Simulation summary

crystal & space group & case & functional & remark & result & experimental value \\
\hline
1T-hafnium diselenide & - & - & GLLB-SC & - & directionally averaged hole effective mass (harmonic mean) 0.295 m_e & - \\
cubic CsAsCl$_6$ & F-43m & at the lattice parameters of CsVCl$_6$ & DFT (r2SCAN) & doubtful & directionally averaged hole effective mass (harmonic mean) 2.311 m_e & - \\
tetragonal CuGa$_2$SbSe$_2$ & I-4m2 & - & PET-MAD-S 1.6 (machine-learned potential) & - & lowest q = 0 optical phonon frequency ν$_{opt}$ (minus sign if imaginary) 60.17 cm-1 & - \\
hexagonal TlGaSSe & P6$_3$mc & - & PET-OMat-S+D3(BJ) (machine-learned potential) & - & volume per atom 25.6 Å^3/atom & - \\
orthorhombic CsPrCdSe$_3$ & Cmcm & ε$_{biax}$ = -1% in the (001) plane & hybrid DFT (HSE06) & doubtful & calculated bandgap energy 3.09 eV & - \\
VFeIrNi & Pmmm & -0.5% biaxial strain in the (001) plane & DFT (LDA) & doubtful & magnetization M 0.37 μB per atom & - \\
monoclinic cobalt disilicide (CoSi$_2$) & C2/m & at the lattice parameters of CoGe$_2$ & HSE03 & - & average DOS within approximately ±0.2 eV of the Fermi level 0.347 states/eV per atom & - \\
monoclinic ordered GeSe$_{0.5}$Te$_{0.5}$ & Cm & ε$_{biax}$ = -1.5% in the (001) plane & GW (G0W0 from r2SCAN) & - & calculated bandgap energy 0.56 eV & - \\
ErIrSi3 & I4mm & - & DFT (PBEsol) & - & E$_{form}$ -0.84 eV per atom & - \\
B1 lanthanum nitride & - & - & LAK & - & volume per atom 19.2 Å^3/atom & volume = 18.30 Å³/atom (diffraction) \\
Ag7Ni3 & C2/m & - & N12 & - & calculated bandgap energy 0.00 eV & - \\
triclinic C$_{14}$H$_{14}$N$_4$O$_6$ & P-1 & - & rVV10 & - & lowest q = 0 optical phonon frequency ν$_{opt}$ (minus sign if imaginary) 44.29 cm-1 & - \\